We ran r²SCAN+D3(BJ) on C4H10N2O2 [Pnma] and found that its volume is 9.3 Å³/atom. When it is measured, the volume is 10.03 Å³/atom (293 K, diffraction).

We ran r²SCAN on Ni2MnTaO6 [R3] and found that its volume is 10.3 Å³/atom.

When Ti7GaN2 [Fm-3m] is calculated with MACE-MPA-0 (machine-learned potential), the volume is 14.2 Å³/atom.

When Hf4AlCN4 [I4mm] is calculated with PBEsol, the volume is 11.1 Å³/atom.

When SeBr3 [Cm] (at 3 GPa) is calculated with rev-vdW-DF2, the volume is 26.8 Å³/atom.

When copper(II) hexafluorozirconate [P-31c] is calculated with SevenNet-l3i5 (machine-learned potential), the volume is 14.4 Å³/atom.

When MgZrPdCd [F-43m] is calculated with MS-B86bl, the volume is 18.9 Å³/atom.

We ran BLYP on rock-salt InAs [Fm-3m] and found that its volume is 26.0 Å³/atom. In the lab, InAs (F-43m) shows a volume of 27.79 Å³/atom (diffraction).